Computed values

Task: estimate the DFT (r2SCAN) result for trigonal Zn$_{2}$MgO$_{3}$ (No. 156).
Answer: calculated bandgap energy 1.69 eV
In the lab, Zn2MgO3 (alloy, P63mc) shows a band gap of 3.99 eV (film, optical transmission).

Task: estimate the DFT (PBEsol) result for rhombohedral Pb$_{5}$SSe$_{2}$Te$_{2}$ (No. 160).
Answer: calculated lowest direct bandgap 0.385 eV

Q: What does optB88-vdW give for hexagonal ReMoS$_{4}$ (No. 187) (at 2 GPa)?
A: The near-Fermi-level density of states (DOS, window half-width ≈ 0.2 eV) is 0.632 states/eV per atom.

Task: estimate the DFT (PBEsol) result for rhombohedral IrFe (No. 166) (-1.5% biaxial strain in the (0001) plane).
Answer: volume per atom 12.5 Å³/atom

Q: What does PBE+U give for monoclinic NiCr$_{3}$P$_{4}$O$_{16}$ (No. 6)?
A: The unit-cell parameter a is 4.789 Å, the b-axis lattice constant is 5.753 Å, the lattice parameter c is 9.883 Å and the lattice angle β of the conventional cell is 90.30 deg.

Task: estimate the DFT (PBEsol) result for monoclinic Zr$_{4}$Hf$_{4}$C$_{3}$N$_{5}$ (No. 8).
Answer: near-Fermi-level density of states (DOS, window half-width ≈ 0.4 eV) 0.261 states/eV per atom

Task: estimate the SevenNet-0 (machine-learned potential) result for Pd2SiGe (Pmc21).
Answer: frequency of the lowest Γ-point optical mode (negative values denote imaginary frequencies) 52.67 cm-1

Q: What does PET-OMat-S (machine-learned potential) give for CrNb3S6 (P6322) (+0.5% biaxial strain in the (10-10) plane)?
A: The volume per atom is 17.5 Å³/atom.

Q: What does PET-OMat-S (machine-learned potential) give for tetragonal molybdenum mononitride (No. 139) (remark: doubtful: it includes the strain energy of another functional's geometry)?
A: The E$_{form}$ is -0.26 eV per atom.
Measurements on MoN (phase not stated) find a formation enthalpy of -70 kJ/mol.

Task: estimate the DFT (LDA) result for half-Heusler yttrium platinum bismuth (+1.6% uniaxial strain along [001], other dimensions held) (remark: without LO-TO splitting).
Answer: highest phonon wavenumber at q = 0 (without LO–TO splitting) 167 cm-1

Task: estimate the HSE03 result for cubic TiSnPb$_{2}$S$_{6}$ (No. 225).
Answer: calculated bandgap energy 0.00 eV

Task: estimate the DFT (PBE) result for monoclinic TaGaSe$_{4}$ (No. 10) (remark: doubtful: it includes the strain energy of another functional's geometry).
Answer: E$_{form}$ -0.55 eV per atom

Q: What does hybrid DFT (HSE06) give for a free-standing 2D crystal of BiLiBr$_{4}$ (+0.5% biaxial strain in its plane)?
A: The calculated bandgap energy is 3.29 eV.

Task: estimate the DFT (PBE) result for cubic Li$_{5}$AsO (No. 216).
Answer: electron effective mass 0.07 m0

Task: estimate the DFT (PBE) result for tetragonal Pd$_{2}$CaSi$_{2}$ (No. 139).
Answer: crystallographic density D$_{x}$ 5.798 g cm⁻³, average nearest-neighbor distance 2.591 Å, unit-cell parameter a 4.224 Å, lattice parameter c 9.922 Å and average Si-site bond length (5 nearest neighbors) 2.456 Å
When it is measured, a = 4.22, c = 9.77 Å.

Q: What does r²SCAN+rVV10 give for a sheet of HfSSe (+2% biaxial strain in its plane)?
A: The calculated lowest direct bandgap is 1.445 eV.